First-principles data

Cu2MoI6 in R-3; rev-vdW-DF2; magnetic moment 0.22 μB/atom
trigonal Sn3Cl2Br4 in P-3m1; DFT-LDA; formation energy per atom -1.12 eV per atom
tetragonal BiLaS in P4/nmm; v2-sregTM; calculated energy gap 0.00 eV
TiRhCoCu in Pmmm; MS2; DOS near E_F (about ±0.2 eV) 0.358 states/eV per atom; average Fermi velocity 4.142 10⁵ m/s; spin polarization P close to the Fermi level -64.01 %; highest spin moment of any atom 1.156 μB
monoclinic CaSiP2O8 in C2/c; MACE-MPA-0+D3(BJ) (machine-learned potential); Hill shear modulus 66.45 GPa; Hill-averaged Young's modulus 160.1 GPa; polycrystalline Poisson's ratio ν (Hill average) 0.205; polycrystalline P-wave velocity 7.459 km s⁻¹; aggregate shear-wave velocity V_S 4.544 km s⁻¹; Debye characteristic temperature from elastic data 670.0 K
BiOI, sheet, +0.75% biaxial strain in its plane; DFT-LDA; E_vac − E_CBM 5.00 eV
NiO in Fm-3m; DFT-LDA; calculated energy gap 0.00 eV; vs experimental value: band gap 3.8 eV (rocksalt, reflectance)
Hg3ZnSe4 in Amm2, +1.5% biaxial strain in the (100) plane; SOGGA; strain energy 3.057 meV atom⁻¹; average in-plane normal stress (+ tensile, − compressive) 1.250 GPa
CdSn4Se5 in I4/m; optB88-vdW; calculated energy gap 0.00 eV
tetragonal Cu5AgMo2Ti2 in P4mm; r²SCAN; DOS near E_F (about ±0.2 eV) 0.433 states/eV per atom; spin polarization P close to the Fermi level 3.57 %; highest spin moment of any atom 0.343 μB
C18H12N2S2 in P-1; r2SCAN+D3(BJ); volume 10.4 Å³/atom
cubic Ge3Cl8 in F-43c, at 4 GPa; M05; calculated energy gap 5.75 eV